Computed values

## rhombohedral Ga₂O₃ in R3̄
GW (G0W0 from HSE06) results
theoretical lowest direct bandgap: 5.665 eV
lab value: Ga2O3 (β, C2/m): smallest direct gap 4.9 eV (ARPES)

## Ba2CuAgGe6 in Amm2
SOGGA11 results
volume: 23 Å³ per atom

## hexagonal TaRhCo in P6₃/mmc, +3% biaxial (0001) strain at constant perpendicular cell length
DFT (r2SCAN) results
remark: without LO-TO splitting
ω_max(Γ): 254 1/cm

## rhombohedral Ga₃Al₄As₇ in R3m
optB86b-vdW results
remark: doubtful: it includes the strain energy of another functional's geometry
ΔHf: -0.4 eV per atom

## BeZn2STe2 in P63mc
PET-OMat-S+D3(BJ) (machine-learned potential) results
volume: 23 Å³ per atom

## tetragonal Ga₇As₆N in I4̄m2
HISS results
theoretical lowest direct bandgap: 1.255 eV

## tetragonal Cu₂InBTe₄ in I4̄
DFT (PBEsol) results
Debye characteristic temperature from elastic data: 237.9 K

## tetragonal Ti₂Ru₄NiAl₃ in P4mm
DFT (PBEsol) results
ΔHf: -0.7 eV per atom

## monoclinic Lu₂Sn₂O₇ in C2/m
hybrid DFT (HSE06) results
theoretical lowest direct bandgap: 4.504 eV
hole effective mass (harmonic mean over directions): 1.921 m_e
G_VRH: 41.63 GPa
Hill Young's modulus EH: 112.4 GPa
Poisson's ratio from the Hill-averaged bulk and shear moduli: 0.350
aggregate compressional wave velocity VP: 5.160 km/s

## monoclinic K₆Hg₃O in C2/m, pressure: 3 GPa
DFT (LDA) results
theoretical VBM–CBM gap: 0.0 eV

## L21 TiCu₂In
r²SCAN-L results
ΔHf: -0.1 eV per atom

## cubic MgY₂Ag in Fm3̄m
N12 results
bulk modulus B0: 50 GPa

## orthorhombic NaAuS in Cmcm
DFT (LDA) results
theoretical VBM–CBM gap: 2.0 eV

## monoclinic TlSbF₆ in C2/m, +1% biaxial (001) strain at constant perpendicular cell length
sX-LDA results
theoretical lowest direct bandgap: 5.065 eV

## hexagonal WSi₂, (101̄0)-plane biaxial strain: -1%
r²SCAN+D3(BJ) results
volume: 13 Å³ per atom
lab value: unstrained WSi2 (I4/mmm): volume 13.48 Å³/atom (diffraction)

## anti-CdI2-type W₂C
LAK results
volume: 13 Å³ per atom